Computed values

crystal & symmetry & system & measured & theory & remark & result \\
\hline
hydroxylated anatase TiO2(001), with 4.7 terminal OH per nm² & - & reaction O-H* + TiCl4 → O-TiCl3* + HCl (first ligand exchange), 1.28 nm² cell & - & r2SCAN+rVV10 & other bonds change too & d(H–Cl) at the TS (bond formed) 1.49 Å; d(Ti–O) at the TS (bond formed) 1.76 Å; transition-state interatomic distance of the O–H bond broken in the reaction 1.25 Å; transition-state interatomic distance of the Ti–Cl bond broken in the reaction 3.64 Å; lower bound on the TS imaginary frequency 78 cm^-1 \\
diffusion of the Si self-interstitial along the coincidence interface of tetragonal MoSi2(110) with Ti-terminated TiN(111) & - & matched at 4:9 surface cells, rotated by 0.1°, TiN strained by 0.9% and 0.6% & - & DFT-PBEsol & the same calculation in r2SCAN missed its lab check; an idealized interface & point-defect segregation energy from bulk MoSi2 (negative if exothermic) -2.34 eV \\
α-Al2O3 & - & Sb_Al center, spin-polarized, total moment 1 μB at charge state +1 and 0 μB at charge state 0 & - & HISS & one charge is never the lowest (negative U); such values missed their lab check & spectral width of the emission at T = 0 K (e⁻ capture, initial q = +1) 0.80 eV; emission linewidth at 0 K for hole capture by the 0 charge state 0.72 eV \\
otherwise clean Si(001)-(2×1) surface & - & reaction F* + H* → HF(g) (recombinative desorption) at neighbouring atoms of two dimers in one row (Ge-F and Ge-H), slab model with a 2.36 nm² lateral cell & - & transition-state theory on r2SCAN+rVV10 & this method missed its lab check on barriers; a state with two lone dangling bonds may have a lower, spin-polarized form & log k (base 10, s⁻¹), 400 °C 1.5; log k (base 10, s⁻¹), 600 °C 4.2; log k (base 10, s⁻¹), 800 °C 5.8; log k (base 10, s⁻¹), 1000 °C 7.0 \\
gas-phase reaction BBr3(PMe3) → BBr3 + PMe3 & - & - & - & CCSD(T)//PBE0-D3(BJ) & - & bond dissociation enthalpy, ΔH_298 147.4 kJ mol⁻¹ \\
gas-phase reaction GaH2(NEt2) → GaH2(NHEt) + C2H4 & - & - & - & r2SCAN-D4//PBE0-D3(BJ) & not checked against measurements & heat of reaction at 298 K (ΔH, negative if exothermic) 77.5 kJ mol⁻¹ \\
Si(111), with one H on each top Si atom & - & etch step (*Si)2SiF2 + HF(g) → (*Si)SiF3 + *SiH (HF breaking the Si-Si back bond; once the site has reacted with 1 HF), 1.15 nm² cell & - & rev-vdW-DF2//r2SCAN+rVV10 & not checked against measurements & reactant adsorption energy before reaction (negative means binding) -0.25 eV; reaction energy referenced to the separated reactants -1.07 eV \\
gas-phase dissociative electron attachment e⁻ + TeMeBr → TeBr + CH3⁻ & - & - & - & ωB97M-V//ωB97X-D3(BJ) & not checked against measurements & thermochemical threshold Eth(0 K) 2.12 eV \\
dehydrated amorphous SiO2 with strained, exposed Si sites and 1.4 free OH/nm² & - & C atom (bonded to 3 H and C) of intact adsorbed EtOH, adsorption density 0.69 nm⁻² & - & r2SCAN+rVV10 & one small patch, and a learned potential made the glass; the surface is metastable, as it has a lower form & length of the C–H bond 1.09 Å; interatomic distance between bonded C atoms 1.50 Å; vertical distance above the highest heavy atom of the adsorbate-free surface 0.0 Å \\
NiSi2 & - & (335) surface, fluorite structure, unreconstructed, terrace ending in a whole Si-Ni-Si layer, vicinal to (111), third lowest-energy edge termination in PBEsol at midway chemical potentials, whose least coordinated atom is Ni with 4 neighbours, with 1 fewer Si atom per period than the crystal and its terraces would have & - & r2SCAN+rVV10 on rescaled PBEsol geometries & not checked against measurements & work function 4.60 eV \\
reaction Co(CO)(NO)(N2)⁺(g) → Co(CO)(NO)(g) + N2⁺(g) & - & - & - & ωB97M-V//ωB97X-D3(BJ) & not checked against measurements; spin-contaminated & E_diss at 0 K 9.43 eV \\
gas-phase dissociation Si(OH)(OEt) → Si(OH) + OEt & - & - & - & B2GP-PLYP-D3(BJ)//ωB97X-D3(BJ) & not checked against measurements; a structure keeps a stray imaginary mode & ΔE_diss(0 K) 4.80 eV \\
elementary step SiClF3* + * → SiF3* + Cl* on TaSi2(10-12) with Si termination & - & - & - & r2SCAN+rVV10//rev-vdW-DF2 & not checked against measurements & ΔEr (each adsorbed species calculated separately) -0.89 eV \\
reaction SiH2SiH2* → 2 SiH2* on Si/Ti-terminated C54-TiSi2(131) (axes a < b < c) & - & - & - & optB88-vdW//rev-vdW-DF2 & not checked against measurements & ΔEr (each adsorbed species calculated separately) -0.88 eV \\
monoclinic HfO2 & P2_1/c, #14 & Ir_Hf center, spin-polarized, total moment 0 μB at charge state +1 and 1 μB at charge state 0 & - & DFT-r2SCAN & the spin is unsure; a lower electronic state was found; such energies were too low in their lab check & Eem^vert (e⁻ capture, initial q = +1) 2.21 eV \\
the gas-phase ligand exchange Si(CH3)3(N(CH3)2) + Si2H6 → SiH(CH3)2(N(CH3)2) + CH3SiH2SiH3 & - & - & - & ωB97X-D3(BJ) & - & r(Si–H) for the bond formed in the first product 1.49 Å; Mayer bond index for the Si-H bond formed in the first product 0.94; q_Si (Hirshfeld, product 1) 0.39 e; d(Si–C) of the new bond in the second product 1.88 Å; Mayer's bond order for the new silicon-carbon bond in the second-listed product 1.11; partial atomic charge (Hirshfeld) of the reaction-center Si in product 2 0.23 e \\
Ru(0001)-(2×2) with 0.25 ML of O in hcp sites & - & Ru atom (in C14H17Ru; bonded to 10 C) of the adsorbed product of the step Ru(EtCp)2 → C14H17Ru* + H* (Ru(EtCp)2 dissociates at a C-H bond of an ethyl's CH3), adsorption density 0.99 nm⁻² & - & r2SCAN+rVV10 & the product may have lower forms & Ru-C bond length (min) 2.16 Å; distance from Ru to its farthest bonded C neighbor 2.22 Å; vertical distance above the highest heavy atom of the adsorbate-free surface 3.4 Å \\
amorphous In-Ga-Zn-O (In:Ga:Zn = 4:2:3) & - & O atom (bonded to 3 In and 1 Zn; 2.60 Å from the defect) at interstitial H (charge -1; as H on metal; nearest metals In at 1.8 Å, In at 2.0 Å, Ga at 2.1 Å, In at 2.6 Å and In at 3.5 Å) & - & DFT-r2SCAN & not checked against measurements; a learned potential made the glass; usually not the lowest form at this charge; without the cell's charged background, about 0.2 eV higher per unit of positive charge; with the core hole its sign may differ & initial-state oxygen 1s core-electron binding energy minus its mean value in the film without defects -0.07 eV; initial-state ΔBE(O 1s) vs. the same atom without the defect -0.31 eV \\
Cu4O3 & Fddd & - & Cu4O3 (I41/amd): ordered moment = 0.46 μB (for Cu, on Cu²⁺, the only magnetic site, by neutron diffraction, on a natural single crystal) & rev-vdW-DF2 & open d shells are described poorly without a U; only collinear orders in a small cell were searched & total magnetic moment per formula unit 0.00 Bohr magnetons; max. atomic moment 0.36 Bohr magnetons \\
the aqueous cleavage of the Nb-O bond of NbO(OH)2-ONbO(OH)2 (a cluster model of Nb2O5) by F⁻ & - & 3 further explicit waters, etchant at 1 mol/L, an alternative to the lowest path found, a path on which the metal first binds the new group & - & PBE0-D3(BJ)/SMD//B3LYP-D4 & this method missed its lab check; the metal has fewer neighbors than in many solids, so may react far more easily than its film; the metal may hold too few waters; ωB97M-V's barriers on metals are below measured ones; forms with a further bridge, which can be much lower, were left out & overall free-energy barrier ΔG‡ (25 °C, largest climb from the reactants or any earlier minimum) 47.0 kJ mol⁻¹ \\
gaseous Rh(HCOO)Cl2 & - & - & - & PBE0-D3(BJ)//ωB97X-D3(BJ) & - & singlet energy relative to the triplet 29.6 kJ mol⁻¹ \\
Al(CH3)2Cl* + TaF5* -> Al(CH3)2ClF* + TaF4* on Al-terminated Al3Ta (110) & - & - & - & r2SCAN+rVV10//rev-vdW-DF2 & the same calculation in rev-vdW-DF2 missed its lab check; further bonds break past the saddle & activation barrier from reactants adsorbed at infinite separation 0.30 eV \\
removal of one fluorine atom from an isolated XeF3 molecule to leave XeF2 & - & - & - & r2SCAN-D4//ωB97X-D3(BJ) & not checked against measurements & ΔE_diss(0 K) 0.50 eV \\
gas-phase electron-impact dissociative ionization e + HCN → CH⁺ + N + 2e & - & parent molecule: hydrogen cyanide & - & ωB97M-V//ωB97X-D3(BJ) & - & thermochemical threshold Eth(0 K) 20.32 eV \\
sublimation 1/2 Au2(C10H17N2)2(s) → AuC10H17N2(g) (C10H17N2 has SMILES CC1(C)CC2CC(C)(C)[N-]C2=N1) & - & molecular solid, Pbca (No. 61), 4 formula units per unit cell & - & PBE0-D4//rev-vdW-DF2 & the same calculation in rev-vdW-DF2 missed its lab check on differences between like compounds & static sublimation energy without vibrational contributions 355.9 kJ mol⁻¹; estimated sublimation enthalpy ΔH_sub at 298 K (static ΔE_sub − 2RT) 350.9 kJ mol⁻¹ \\
gaseous GeCl3(NSi2H6) & - & name: trichloro(disilylamino)germane & - & ωB97M-V//ωB97X-D3(BJ) & - & Cl 3p contribution to the orbital occupied by the extra electron at the optimized anion geometry 45 %; Ge 4s contribution to the orbital occupied by the extra electron at the optimized anion geometry 28 %; Ge 4p contribution to the orbital occupied by the extra electron at the optimized anion geometry 18 %; RMS orbital radius of the additional electron in the relaxed negative ion 2.2 Å \\
amorphous In-Ga-Zn-O (In:Ga:Zn = 3:2:1) & - & In atom (neighbours O at 2.13, 2.19, 2.20 and 2.30 Å; H at 1.77 Å; nearest metal Ga at 2.92 Å; 1.77 Å from the defect) at an O vacancy holding one H (charge -1; as H on metal; the missing O was bonded to 2 In and 1 Zn; nearest metals In at 2.0 Å, Zn at 2.3 Å, In at 2.5 Å, Ga at 2.8 Å and Ga at 3.4 Å) & - & LAK ΔSCF on r2SCAN geometries & not checked against measurements; a learned potential made the glass; it may ionize in a larger cell; metals trap two of the electrons, and in HSE06 such forms are almost never as stable as charge +1; without the cell's charged background, about 0.2 eV higher per unit of positive charge & In 3d BE shift vs. mean In BE of the defect-free film 0.55 eV \\
gas-phase silylation InCp + SiH4 → In(SiH3) + CpH & - & - & - & transition-state theory with Eckart tunneling on r2SCAN-D4//ωB97X-D3(BJ) & not checked against measurements & log₁₀[k∞(100 °C)/(cm³ molec⁻¹ s⁻¹)] -36.5; log₁₀[k∞(200 °C)/(cm³ molec⁻¹ s⁻¹)] -31.4; log₁₀[k∞(300 °C)/(cm³ molec⁻¹ s⁻¹)] -28.0; log₁₀[k∞(400 °C)/(cm³ molec⁻¹ s⁻¹)] -25.5 \\
the gas-phase reaction [LaEt3]2 → 2 LaEt3 & - & - & - & r2SCAN-D4//PBE0-D3(BJ) & not checked against measurements & heat of dissociation at 298 K 185.9 kJ mol⁻¹ \\
monoclinic (P21/c) HfO2 with Fe on 6.25% of the cation sites and compensating vacancies on 1.56% of the O sites & - & stress-free, one quasi-random Hf30Fe2O63 cell & - & DFT-HSE06 & not checked against measurements & minimum pseudocubic lattice parameter 5.125 Å; intermediate edge length of the pseudocubic cell 5.153 Å; maximum pseudocubic lattice parameter 5.298 Å \\
Mo((CH3)3CN)2(N(CH3)2)2 adsorbed on Mo(110) precovered with 4.6 CN per nm² & - & slab area 1.75 × 10⁻¹⁴ cm² per cell & - & rev-vdW-DF2 & the surface itself rearranges; the layer rearranges into a higher form than its reference, and a lower one may exist & q_Bader(ads) -1.21 e; adsorption-induced work function change -1.14 eV; ω_max of the adsorbate (harmonic) 3150 cm^-1 \\
isolated system of one neutral hydrogen atom and one neutral osmium atom & - & sign convention: + for a positive Os end, state: lowest found & - & scalar-relativistic r2SCAN & - & dipole moment at R = 0.07 Å 0.00 D; dipole moment at R = 0.1 Å 0.02 D; dipole moment at R = 0.125 Å 0.02 D; dipole moment at R = 0.15 Å 0.07 D; dipole moment at R = 0.2 Å 0.09 D; dipole moment at R = 0.25 Å 0.12 D \\